First-principles data

crystal & space group & case & functional & remark & result & experiment \\
\hline
Mg2Cu3Ge & P63/mmc & Cd substituting for Mg, 1 in 12 & r2SCAN & - & DOS within ~0.4 eV of E$_{F}$ 0.200 states/eV per atom & - \\
HgCa$_{2}$Br$_{6}$ & C2/m, monoclinic & neutral Ca-site vacancy, 27-site supercell & r2SCAN+D3(BJ) & - & mean radial shift ⟨Δr⟩ of the defect's first neighbours (negative if inward) 0.083 Å; maximum displacement of a host atom from its unrelaxed position 0.789 Å & - \\
TaW7 & R-3m & neutral W vacancy (site 3 of 3), 32-atom cell & r2SCAN & - & mean radial shift ⟨Δr⟩ of the defect's first neighbours (negative if inward) -0.028 Å; maximum displacement of a host atom from its unrelaxed position 0.080 Å & - \\
ScInSe2 & R3m & Sb substituting for Se (site 1 of 2), 1 in 26 & r2SCAN & doubtful: the cells may differ in a second way, such as a distortion that only some of them made, so their differences needn't come from the stated change & lattice constant c 23.65 Å; per-atom volume change ΔV/V$_{0}$ 1.788 % & - \\
Cd5SSe4 & I-4 & (100) surface, 4.8 Å film & PBEsol & - & ionisation energy 5.94 eV & - \\
Mn$_{4}$Cu$_{3}$EuO$_{12}$ & Im$\bar{3}$, cubic & Cr at the Mn position, 1/8 substitution & r2SCAN & not the ground state & DOS within ~0.4 eV of E$_{F}$ 0.388 states/eV per atom; spin polarisation near the Fermi level 72.45 %; cell spin magnetic moment 42.98 μB; maximum local spin moment 6.044 μB & - \\
Hf$_{2}$CN & P4/nmm, tetragonal & - & r2SCAN & - & V/N 12.1 A^3/atom & - \\
Sr$_{2}$SnO$_{4}$ (distrontium stannate) & P4$_{2}$/ncm, tetragonal & Fe at the Sn position, 1/4 substitution & B3PW91 & - & calculated maximum gap around the Fermi energy 1.980 eV; calculated energy gap between occupied and unoccupied states 1.980 eV; cell spin magnetic moment 4 μB; maximum local spin moment 3.479 μB & undoped Sr2SnO4 (Cmce): optical gap = 4.6 eV (roughly, at an unstated temperature, by optical absorption) \\
CoMn$_{4}$Ti$_{5}$ & P4/mmm, tetragonal & (110) slab, slab thickness = 8.3 Å & r2SCAN+rVV10 & doubtful & WF 4.53 eV & - \\
SrMg2Zn2 & I4/mmm & neutral Sr-on-Zn antisite, 25-atom cell & r2SCAN+SOC & - & DOS within ~0.4 eV of E$_{F}$ 0.557 states/eV per atom & - \\
Sn$_{5}$Ge$_{7}$ & Cm, monoclinic & - & GFN1-xTB (tight binding) & - & Voigt–Reuss–Hill shear modulus 24.20 GPa; E$_{VRH}$ 64.82 GPa; Poisson's ratio (Hill) 0.339; hardness (Vickers, empirical estimate) 3.654 GPa & - \\
CaBe2Ge2-type Co$_{2}$ThP$_{2}$ & - & Sb at the P position (4-fold site), 1/12 substitution & PBEsol & - & substitution energy 2.62 eV & - \\
AlCa$_{2}$F$_{8}$ & C2/m, monoclinic & (100) slab, slab thickness = 8.8 Å & HSE06 & - & WF 8.90 eV & - \\
LaCsTe$_{2}$ & R3m, rhombohedral & (11$\bar{2}$0) slab, slab thickness = 9.3 Å & HISS & - & calculated min. direct gap 2.724 eV & - \\
SnAlMn$_{4}$C$_{2}$ & P$\bar{6}$m2, hexagonal & - & r2SCAN & not the ground state; doubtful & B$_{0}$ 104 GPa & - \\
Gd2Pd4Si3Ge & Amm2 & - & SevenNet-0 (machine-learned potential) & - & ΔE$_{f}$ -0.93 eV atom⁻¹ & - \\